DFT results

| Crystal | Space group | System | experimental value | Theory | Atomic volume [Å³/atom] |
|---|---|---|---|---|---|
| WMo3Se8 | P-6m2 | +1.5% biaxial strain in the (0001) plane | - | rev-vdW-DF2 | 21 |
| dhcp palladium | - | - | Pd (Fm-3m): volume 14.75 Å³/atom (diffraction) | TPSS | 15 |
| lanthanum scandate (LaScO₃) | P3m1, No. 156 | - | LaScO3 (Pnma): volume 13.31 Å³/atom (diffraction) | MACE-MPA-0 (machine-learned potential) | 14 |
| HfO₆Sr₂Ti | Pmm2, No. 25 | uniaxial [010] strain of +2% | - | SevenNet-l3i5+D3(BJ) (machine-learned potential) | 13 |
| Fe₂Th | Fd3̄m, No. 227 | at 6 gigapascals | Fe2Th (I4/mmm) at ambient pressure: volume 26.69 Å³/atom (diffraction) | r²SCAN | 16 |
| Cd₂HgMgTe₄ | Pm, No. 6 | - | - | SevenNet-0+D3(BJ) (machine-learned potential) | 34 |
| Al₇As₄GaSb₄ | Cm, No. 8 | under biaxial strain of +3% in the (100) plane | - | PBEsol | 27 |
| AlInN₃Sc | P3m1, No. 156 | under biaxial strain of -0.5% in the (0001) plane | - | PET-OMAD-S (machine-learned potential) | 11 |
| Al₂BrP | R3̄m, No. 166 | at 0.5 gigapascals | - | LDA | 19 |
| In5P2As3 | R3m | - | - | MACE-MPA-0+D3(BJ) (machine-learned potential) | 28 |
| HfSSe | P-3m1 | - | - | rev-vdW-DF2 | 24 |
| CaGa2 | P63/mmc | - | - | MACE-MPA-0 (machine-learned potential) | 21 |
| CGeSn₂ | Pmn2₁, No. 31 | - | - | PET-OMAD-S (machine-learned potential) | 21 |
| ordered Sc₀.₅In₀.₅N | Cm, No. 8 | - | - | PBEsol | 12 |
| Ge₂Lu | Cmmm, No. 65 | under biaxial strain of +2% in the (100) plane | - | r²SCAN | 21 |
| InS | I4/mcm | - | InS (Pnnm): volume 23.29 Å³/atom (diffraction) | MACE-MPA-0 (machine-learned potential) | 27 |